formula & symmetry & case & measured & theory & remark & result \\
\hline
tetragonal LiCs$_4$SiO$_4$ & P$\bar{4}$ & (100) slab & - & DFT (PBE) & - & surface energy 0.03 J m⁻² \\
tetragonal V$_4$BaK$_2$N$_8$ & P4mm & - & - & r2SCAN meta-GGA & - & total magnetic moment per atom 0.00 Bohr magnetons per atom \\
scheelite-type PbWO4 & I41/a & - & - & r2SCAN+rVV10 & - & electron density-of-states effective mass 4.66 m₀; smallest principal value of the conduction-band effective mass tensor 0.77 m₀; electron effective mass in the heaviest direction 19.71 m₀; vertical energy gap from the conduction band edge to the next band up 0.58 eV; hole density-of-states effective mass 4.68 m₀; m$_h$* along the lightest direction 1.24 m₀ \\
monoclinic ZrGa$_2$TeO$_8$ & P2 & - & - & HSE06 hybrid DFT & - & computed band-gap energy 3.87 eV \\
TaC/HfO$_2$/SiO$_2$ interface model with HfO$_2$ and SiO$_2$ thicknesses of 1.2 and 0.4 nm, 1 Ta in its cap plane and 3 C in its oxygen plane & - & - & - & DFT (PBEsol) & - & work of separation 8.83 J m⁻² \\
C49 ZrSi$_2$ & - & (111) slab & ZrSi2 (Cmcm): work function 3.8 eV (298 K) & r2SCAN+rVV10 & - & work function Φ 4.06 eV \\
GaAs doped to 10^17.8 cm⁻³ with beryllium and grown at 850 °C with the anion chemical potential a fraction 0.58 of the way from the anion-poor to the anion-rich limit & - & - & - & r2SCAN & - & base-10 logarithm of the hole concentration per cm³ 17.75; acceptor transition level relative to the VBM 0.0202 eV; log10 of the solubility limit in cm⁻³ 20.75; thermodynamic supersaturation -1.36 eV \\
tantalum Σ5(310) tilt boundary with boron and beryllium impurities & - & - & - & DFT (PBE) & - & E$_{GB}$ -0.912 J m⁻²; embrittling energy -1.50 eV per solute; E$_{seg}$ of the least bound solute -2.35 eV; GB expansion δz 0.476 Å \\
NaCuO2 & Cmcm & - & NaCuO2 (C2/m): volume 11.45 Å³/atom (diffraction) & BEEF-vdW & - & volume 14.0 Å^3/atom \\
monoclinic SrGeCl$_4$ & P2$_1$ & - & - & HSE06 hybrid DFT & - & computed direct band gap 4.67 eV \\
−1.2%-strained GaN heterostructure with five AlN and then three GaN monolayers, a top layer of MoN and indium in plane 2 of the channel & - & - & - & PBE & planes in order from the GaN & sheet carrier density 16.5 10¹²/cm²; average barrier height 1.37 eV; smallest buckling of any nitride plane 0.59 Å; electron gas depth 3.82 Å; subband splitting energy 0.921 eV \\
M'-type TaLuO$_4$ & - & (010) slab & - & band alignment (HSE06, as a correction to r2SCAN) & - & HSE06 electron injection barrier from cubic SiC 1.27 eV; valence-band discontinuity ΔE$_v$ seen by holes from cubic SiC (HSE06 hybrid functional) 2.29 eV; lowest charge-carrier barrier from cubic-phase SiC with the HSE06 hybrid functional 1.27 eV \\
hexagonal AuBaSb & P6$_3$/mmc & - & - & DFT (PBE) & - & total magnetic moment per atom 0.00 Bohr magnetons per atom \\
cubic InNi$_4$Pr & F$\bar{4}$3m & - & - & a learned potential, quasi-harmonic to first order, on a structure that the potential relaxed and DFT didn't & - & direction-averaged linear CTE at 300 K (MLIP) 13.3 10⁻⁶/K; average linear CTE (300–1000 K, MLIP) 13.8 10⁻⁶/K; average Grüneisen parameter at 300 K from a machine-learning potential 1.88; thermal pressure coefficient αK_T at 300 K (MLIP) 4.99 MPa/K; a-axis CTE at 300 K (MLIP) 13.3 10⁻⁶/K; α$_b$ (300 K, MLIP) 13.3 10⁻⁶/K \\
Bi2ZnO4 & Pbcn & - & - & r2SCAN+D4 & - & computed direct band gap 2.72 eV \\
orthorhombic Mo$_4$BaP$_4$ & Cmmm & (110) slab & - & DFT (PBE) & - & work function Φ 4.01 eV \\
tetragonal Pd$_8$Ra$_3$ & P$\bar{4}$m2 & - & - & r2SCAN meta-GGA & - & computed band-gap energy 0.00 eV \\
Tl2CuGaO3 & Cm & - & - & HSE06+D3 & - & total magnetic moment per atom 0.00 Bohr magnetons per atom \\
KTh4As4Te & R-3m & - & - & the learned potential PET-MAD, at its own relaxed structure and not DFT's & - & equilibrium volume predicted by a machine-learned interatomic potential 29.83 Å^3/atom; E$_f$ (MLIP energies, MLIP-relaxed geometries) -1.369 eV/atom; energy relative to competing phases from a machine-learning potential at its own optimized geometries 167 meV atom⁻¹ \\
tetragonal Mo$_4$MgB$_4$ & P$\bar{4}$m2 & - & - & r2SCAN+rVV10 & - & total magnetic moment per atom 0.00 Bohr magnetons per atom \\
Σ5(210) aluminum grain boundary containing two Cu impurity atoms & - & - & - & PBE & - & E$_{GB}$ 0.033 J m⁻²; ΔE$_{seg}$ -0.553 eV per solute; GB expansion δz 0.745 Å \\
tetragonal In$_5$Y$_4$Sr & P4/mmm & (001) slab, alternative slab cut & - & DFT (PBE) & - & work function Φ 2.34 eV \\
monoclinic Pt$_6$Rh$_9$Ti$_3$H$_2$ & C2 & - & - & r2SCAN meta-GGA & - & E$_{form}$ -0.48 eV/atom \\
orthorhombic ZnIrTh & Pnma & - & - & r2SCAN meta-GGA & - & computed band-gap energy 0.00 eV \\